DFT results

Formula; Space group; Method; Remark; Result; experimental value
monoclinic ordered LiTe0.5S1.5; No. 14; HSE06; -; "computed least direct gap 1.65 eV; computed band gap with spin-orbit coupling 1.59 eV"; optical gap = 1.95 eV (at an unstated temperature, from the optical absorption spectrum)
Sc3InS6; R3; r²SCANh; -; "computed least direct gap 2.82 eV; computed band gap with spin-orbit coupling 2.38 eV; density 3.43 g/cm³; energy above competing phases 44 meV/atom"; -
orthorhombic Mg2TaN3; No. 36; HSE06; -; computed least direct gap 4.33 eV; -
In4SnSe8; P-4; HSE06; -; "computed least direct gap 1.56 eV; computed band gap with spin-orbit coupling 1.45 eV"; -
rhombohedral ordered Mg0.8Zn0.2Se; No. 160; HSE06; -; computed least direct gap 3.02 eV; -
PbSb2O6-type CaSb2O6; P-31m; HSE06; -; computed least direct gap 5.10 eV; -
tetragonal Ba4Hf3O10; No. 139; HSE06; -; "computed least direct gap 5.31 eV; computed band gap with spin-orbit coupling 5.16 eV"; -
tetragonal Cs3MgF5; No. 123; HSE06; -; computed least direct gap 8.03 eV; -
Ce2(CN2)3; C2/m; r²SCAN+rVV10; -; computed least direct gap 0.86 eV; -
Ca5Ta4O15; P-3c1; HSE06; -; "computed least direct gap 4.94 eV; density 6.38 g/cm³; energy above competing phases 61 meV/atom"; -
orthorhombic Ba2La2Se5; No. 64; HSE06; -; "computed least direct gap 2.15 eV; computed band gap with spin-orbit coupling 1.99 eV"; -
2H delafossite CuAlO2; -; HSE06; -; computed least direct gap 3.93 eV; -
orthorhombic Si2Se; No. 63; HSE06; -; computed least direct gap 0.51 eV; -
monoclinic Ga2Te3; No. 9; HSE06; -; "computed least direct gap 1.41 eV; computed band gap with spin-orbit coupling 1.20 eV"; Ga2Te3 (sphalerite, F-43m): band gap = 1.35 eV (298 K)
rhombohedral MgIn2N2; No. 166; HSE06; -; computed least direct gap 1.12 eV; -
tetragonal SrNdCrO4; No. 107; HSE06; 4f levels left out; computed least direct gap 3.98 eV; -